At the LDA level, WNi2Al (Fm-3m, cubic) shows a C44 of 117.3 GPa and a Poisson's ratio νH in the Hill approximation of 0.395.
At the GW (G0W0@PBE) level, Si2CGe (I-42d) shows a computed energy band gap of 1.04 eV.
According to GGA-PBEsol, InGaAl2O6 (Cm) (+0.75% biaxial strain in the (010) plane) has a first-shell Al bond distance (max.) of 2.045 angstrom and a strain perpendicular to the (010) plane of -0.441 %.
According to PBE+D3(BJ), AgAlTe2 (Amm2) has a first-shell Ag bond distance (max.) of 2.949 angstrom.
According to GGA-PBE, MgBeTe4 (P21/c) has an electron effective mass of 0.32 mₑ.
At the SevenNet-l3i5 (machine-learned potential) level, spinel zinc gallate (Fd-3m, cubic) (remark: without LO-TO splitting) shows a highest Γ-point phonon frequency of 646 cm^-1. When it is measured, the highest zone-centre phonon is 714 cm⁻¹ (Raman).
According to LDA, PtSb (F-43m, cubic) (remark: doubtful: it includes the strain energy of another functional's geometry) has a ΔE relative to P63/mmc of 410.8 meV/atom.
At the GGA-PBEsol level, trigonal Te (P3221) (remark: without LO-TO splitting) shows a highest Γ-point phonon frequency of 126 cm^-1. Experiment gives it a highest zone-centre phonon of 141.1 cm⁻¹ (hexagonal (trigonal) tellurium, Raman).
At the r²SCAN level, TeSe3 (P4/mmm, tetragonal) (-0.8% uniaxial strain along [001]) shows a lowest zone-centre optic mode frequency (negative when imaginary) of 63.36 cm^-1.
According to PET-OMat-S (machine-learned potential), Co9PtNi2 (P4/mmm, tetragonal) (+1.5% biaxial strain in the (001) plane) has a mean atomic volume of 11.4 Å^3/atom.
At the EAM (force field) level, Ta2W3 (C2/m) (remark: without LO-TO splitting) shows a highest Γ-point phonon frequency of 202 cm^-1.
At the r²SCAN level, TaW3Mo2N6 (P3m1, trigonal) (+0.8% biaxial strain in the (0001) plane) shows a strain perpendicular to the (0001) plane of -0.548 %.